DFT results

Calculations on Ti3ZrNiMgO10 [P2/m, monoclinic] with HSE yield an atomic volume of 11.8 Å^3/atom. With r²SCAN, we obtain for Pd2Os5 [R-3m, rhombohedral] a shear modulus μ of 140 GPa and a Young's modulus E of 368 GPa. With r²SCAN, we obtain for Co4FeMn3 [R-3m, rhombohedral] a ρ of 8.26 g/cm^3, an E_compound − E_competing phases of 51 meV/atom, an atomization energy per atom of 4.31 eV per atom and a DOS at the Fermi level of 0.67 per eV per atom. When V2O5 (rhombic, Pmmn) is measured, the density is 3.357 g/cm³ (291 K). With r²SCAN+U, we obtain for divanadium pentoxide (V2O5) [P1, triclinic] (no spin) a ρ of 3.66 g/cm^3. Experimentally, WO3 (P21/c) has a volume of 13.22 Å³/atom (diffraction). Calculations on WO3 [P63] with r²SCAN yield an atomic volume of 14.9 Å^3/atom. Calculations on gadolinium hafnate (Gd2Hf2O7) [Fd-3m, cubic] (ion: H, by: interstitial, directions: 3) with r²SCAN (on a learned potential's structures, which DFT didn't relax again where its forces were small, with any size correction from that potential's own relaxations) yield a 3D percolation barrier for interstitial H migration of 0.33 eV. As measured, SnAuMn (F-43m) has an ordered moment of 3.8 μB (for Mn) and a saturation moment per atom of 1.267 μB (saturation magnetisation). With r²SCAN, we obtain for C1b SnAuMn a maximum on-site magnetic moment of 4.25 Bohr magnetons, a μ_0M_s of 0.77 T, an abs((N_↑ − N_↓)/(N_↑ + N_↓)) at E_F of 25 % and a ferromagnetic stabilization energy relative to the lowest competing magnetic order of 114 meV per magnetic atom. Calculations on a beryllium-for-boron substitution in B5O6Cl3 [R-3c, rhombohedral] with the study of a defect (r²SCAN+rVV10, against HSE06's band edges, with one trapped carrier's self-interaction removed) yield a dopant formation energy at mid-gap of 2.21 eV.